First-principles data

| Formula | Symmetry | Case | measured | Method | Remark | Result |
|---|---|---|---|---|---|---|
| ScAl5N6 (010) surface | #12 | 4.4 Å thick film | - | GGA-PBEsol | - | surface energy 3.84 J/m^2 |
| W2MoVS8 | #25 | neutral antisite S on the W sublattice (S_W) (site 1 of 2), supercell size: 24 atoms | - | PBE+D3(BJ) | - | mean outward relaxation of the nearest neighbours around the defect 0.026 Å; maximum change in position of a host atom 0.056 Å |
| SnGe | Pmma | (001) surface, 18.8 Å film, hydrogen-capped | - | GGA-PBE | doubtful | DOS within ~0.2 eV of EF 0.056 states/eV per atom |
| HfWVIrO8 | Pmmm | - | - | GGA-PBEsol | - | net magnetic moment μ 0.18 Bohr magnetons per atom |
| Mg2HgZnO4 | #123 | neutral antisite Zn on the Mg sublattice (Zn_Mg), 32-atom simulation cell, with respect to the elemental phases | - | GGA-PBEsol | - | E_form 2.80 eV |
| Ga5P2As3 | Imm2 | (100) surface, 5.9 Å film | - | r²SCAN | - | surface energy 0.84 J/m^2 |
| ScGaZnO4 (11-20) surface | #160 | 4.9 Å thick film | - | HSE03 | - | theoretical minimum direct band gap 3.827 eV |
| PtPdGeSi | #31 | - | - | SevenNet-l3i5 (machine-learned potential) | - | Hill-averaged shear modulus GH 29.17 GPa; isotropic Young's modulus in the Voigt–Reuss–Hill (VRH) scheme 81.64 GPa |
| hcp Co | P63/mmc | (0001) surface, 7.9 Å film | - | GGA-PBEsol | - | spin polarisation near the Fermi level -59.94 %; largest local spin magnetic moment μ_spin 1.796 μB |
| RhGe | P63mc | - | RhGe (Pnma): formation enthalpy -110 kJ/mol, or -0.59 eV per atom (by direct synthesis calorimetry) | LDA | doubtful: it includes the strain energy of another functional's geometry | formation energy 0.13 eV/atom |
| SnGe2SeTe2 | P3m1 | - | - | PET-OMAD-S (machine-learned potential) | without LO-TO splitting | ω_max(Γ) 176 cm-1 |
| BaCa2As2 | Cmc21 | (100) surface, 9.3 Å film | - | GGA-PBEsol | - | VBM depth below vacuum 3.10 eV |
| Pb2HfTiO6 | #87 | - | - | HSEsol | - | theoretical bandgap energy 3.47 eV |
| ordered Hf0.5Zr0.5O2 | #88 | neutral Zr vacancy (V_Zr), 24-atom simulation cell, with respect to the elemental phases | - | revPBE | doubtful: it includes the strain energy of another functional's geometry | E_form 15.49 eV |
| WAl12 | #204 | - | - | GGA-PBE | - | DOS within ~0.4 eV of EF 0.334 states/eV per atom |
| TaIrS4 | #31 | - | - | PET-OMat-S+D3(BJ) (machine-learned potential) | without LO-TO splitting | ω_max(Γ) 415 cm-1 |